Simulation summary

* CsCl-type ScRu: PBE+rVV10L volume per atom 16.4 Å³/atom; vs observed: volume 16.43 Å³/atom (diffraction)
* BaSi (Cmcm): PBE+D3 volume per atom 30.7 Å³/atom; vs observed: volume 30.97 Å³/atom (diffraction)
* 2H-SiC, under biaxial strain of +1% in the (0001) plane: DFT-PBEsol volume per atom 10.5 Å³/atom; vs observed: unstrained SiC (P63mc): volume 10.34 Å³/atom (diffraction)
* chalcopyrite AgInS2 (I-42d): PET-OMAD-S (machine-learned potential) volume per atom 23.9 Å³/atom; vs observed: volume 24.16 Å³/atom (diffraction)
* intermetallic PtCu (P-6m2): DFT-r2SCAN volume per atom 13.7 Å³/atom
* intermetallic LiRuIn2 (Fm-3m): DFT-PBEsol volume per atom 16.6 Å³/atom; vs observed: volume 16.69 Å³/atom (diffraction)
* α-Zr, at p = 2 GPa: DFT-PBEsol volume per atom 22.0 Å³/atom; vs observed: Zr (P63/mmc) at ambient pressure: volume 23.28 Å³/atom (diffraction)
* rock-salt SnAs (Fm-3m): SevenNet-0 (machine-learned potential) volume per atom 24.7 Å³/atom